Computed values

- SnSi₂O₆ [C222]: DFT (LDA) unit cell dimension a 5.183 Å, b 9.475 Å, lattice parameter c 5.846 Å, crystal density 3.134 g/cm3, average nearest-neighbor distance 1.644 Å
- Ni₂K₂O₃F₂ [C2/m]: PBE+U unit cell dimension a 11.58 Å, b 8.307 Å, lattice parameter c 6.437 Å, β (conventional cell) 92.20 °
- Pb2SSe [R-3m]: DFT-PBE unit cell dimension a 4.321 Å, lattice parameter c 21.17 Å, crystal density 7.644 g/cm3, average nearest-neighbor distance 3.037 Å, shortest Se–neighbor distance in the first coordination shell 3.095 Å, d_max from Se to its first coordination shell 3.095 Å
- TiTaAl2 [P3m1]: DFT-PBE unit cell dimension a 2.940 Å, lattice parameter c 27.50 Å, crystal density 6.842 g/cm3, average nearest-neighbor distance 2.834 Å, shortest Al–neighbor distance in the first coordination shell 2.805 Å, d_max from Al to its first coordination shell 2.940 Å
- TaNbRu2 [P4mm]: DFT-PBEsol unit cell dimension a 3.030 Å, lattice parameter c 27.14 Å, crystal density 12.69 g/cm3, average nearest-neighbor distance 2.687 Å, shortest Ta–neighbor distance in the first coordination shell 2.637 Å, d_max from Ta to its first coordination shell 3.399 Å
- ordered In₀.₂₅Ga₀.₅Al₀.₂₅P [Cm], +2% biaxial strain in the (010) plane: DFT-PBE unit cell dimension a 13.43 Å, b 3.925 Å, lattice parameter c 7.028 Å, crystal density 3.688 g/cm3, average nearest-neighbor distance 2.425 Å, shortest P–neighbor distance in the first coordination shell 2.392 Å
- AlGa3N2P2 [P3m1], +1.6% biaxial strain in the (0001) plane: DFT-PBEsol unit cell dimension a 3.557 Å, lattice parameter c 11.57 Å, crystal density 4.271 g/cm3, average nearest-neighbor distance 2.060 Å, shortest Ga–neighbor distance in the first coordination shell 1.951 Å, d_max from Ga to its first coordination shell 2.353 Å
- lithium calcium silicate [P3₁21], +1.2% uniaxial strain along [0001]: DFT-PBEsol unit cell dimension a 4.916 Å, lattice parameter c 12.23 Å, crystal density 2.842 g/cm3, average nearest-neighbor distance 1.803 Å, shortest Li–neighbor distance in the first coordination shell 1.887 Å, d_max from Li to its first coordination shell 1.961 Å
- WNa₃N₃ [Cc], +0.5% biaxial strain in the (010) plane: DFT-PBE unit cell dimension a 13.91 Å, b 11.07 Å, lattice parameter c 6.463 Å, crystal density 4.423 g/cm3, average nearest-neighbor distance 2.109 Å, shortest Na–neighbor distance in the first coordination shell 2.365 Å [measured: WNa3N3 (Cc): a = 13.81, b = 10.983, c = 6.395 Å (diffraction, on the paper's own axes)]
- IrFe₂B₂ [Pnnm]: DFT-PBE unit cell dimension a 7.165 Å, b 9.359 Å, lattice parameter c 2.869 Å
- ordered AlAs₀.₄Sb₀.₆ [I4̄m2], +0.5% biaxial strain in the (001) plane: DFT-PBEsol unit cell dimension a 4.250 Å, lattice parameter c 29.66 Å, crystal density 4.031 g/cm3, average nearest-neighbor distance 2.567 Å, shortest Sb–neighbor distance in the first coordination shell 2.644 Å, d_max from Sb to its first coordination shell 2.646 Å
- Ge2Bi2SeTe4 [Cm], +3% biaxial strain in the (001) plane: DFT-PBEsol unit cell dimension a 13.85 Å, b 6.223 Å, lattice parameter c 9.428 Å, crystal density 6.673 g/cm3, average nearest-neighbor distance 2.819 Å, shortest Se–neighbor distance in the first coordination shell 2.817 Å
- TaHfN₂ [P6̄m2], at 2 GPa: DFT-PBEsol unit cell dimension a 3.009 Å, lattice parameter c 5.500 Å, crystal density 14.92 g/cm3, average nearest-neighbor distance 2.202 Å, shortest Hf–neighbor distance in the first coordination shell 2.243 Å, d_max from Hf to its first coordination shell 2.243 Å
- HfSe2 [P21/c], -1% biaxial strain in the (100) plane: DFT-PBE unit cell dimension a 6.466 Å, b 6.627 Å, lattice parameter c 6.629 Å, crystal density 7.966 g/cm3, average nearest-neighbor distance 2.656 Å, shortest Hf–neighbor distance in the first coordination shell 2.607 Å [measured: unstrained HfSe2 (P-3m1): density 7.46 g/cm³]
- Al₂ScLaO₆ [Imm2], at 4.5 GPa: DFT-PBEsol unit cell dimension a 5.252 Å, b 7.337 Å, lattice parameter c 5.186 Å, crystal density 5.548 g/cm3, average nearest-neighbor distance 1.944 Å, shortest O–neighbor distance in the first coordination shell 1.859 Å
- rubidium aluminate [Fd3̄m]: DFT-PBE unit cell dimension a 8.126 Å, crystal density 3.577 g/cm3, average nearest-neighbor distance 2.162 Å [measured: a = 7.91 Å (diffraction)]
- C₅SnN₈ [I4̄], at 6 GPa: DFT-PBEsol unit cell dimension a 6.500 Å, lattice parameter c 5.539 Å, crystal density 4.128 g/cm3, average nearest-neighbor distance 1.383 Å, shortest Sn–neighbor distance in the first coordination shell 2.027 Å, d_max from Sn to its first coordination shell 2.027 Å
- Fe₂PrSe₄ [Cccm]: DFT-PBE unit cell dimension a 5.972 Å, b 10.56 Å, lattice parameter c 10.59 Å
- NiPt₂Ge₂ [Amm2], -0.5% uniaxial strain along [100]: DFT-PBE unit cell dimension a 7.464 Å, b 3.487 Å, lattice parameter c 11.96 Å, crystal density 12.68 g/cm3, average nearest-neighbor distance 2.503 Å, shortest Ge–neighbor distance in the first coordination shell 2.453 Å
- ordered Sn₀.₂₅Ge₀.₂₅Si₀.₅O₂ [Immm]: DFT-PBEsol unit cell dimension a 5.751 Å, b 6.153 Å, lattice parameter c 6.313 Å, crystal density 5.583 g/cm3, average nearest-neighbor distance 1.826 Å
- BVO₄ [Cmmm], at 15 GPa: DFT-PBEsol unit cell dimension a 5.824 Å, b 6.094 Å, lattice parameter c 2.534 Å, crystal density 4.643 g/cm3, average nearest-neighbor distance 1.708 Å, average B-site bond length (6 nearest neighbors) 1.679 Å
- Mo₂WTaSe₈ [P6̄m2], -1.5% biaxial strain in the (11-20) plane: PBE+D3(BJ) unit cell dimension a 3.284 Å, lattice parameter c 25.01 Å, crystal density 8.364 g/cm3, average nearest-neighbor distance 2.533 Å, shortest W–neighbor distance in the first coordination shell 2.529 Å, d_max from W to its first coordination shell 2.541 Å
- NiZnPCl [I4̄m2], at 6 GPa: DFT-PBE unit cell dimension a 4.540 Å, lattice parameter c 12.41 Å, crystal density 4.947 g/cm3, average nearest-neighbor distance 2.313 Å, shortest Zn–neighbor distance in the first coordination shell 2.293 Å, d_max from Zn to its first coordination shell 2.697 Å
- Al₅InN₆ [P3m1]: DFT-PBEsol unit cell dimension a 3.175 Å, lattice parameter c 15.46 Å, crystal density 4.108 g/cm3, average nearest-neighbor distance 1.907 Å, shortest Al–neighbor distance in the first coordination shell 1.876 Å, d_max from Al to its first coordination shell 1.922 Å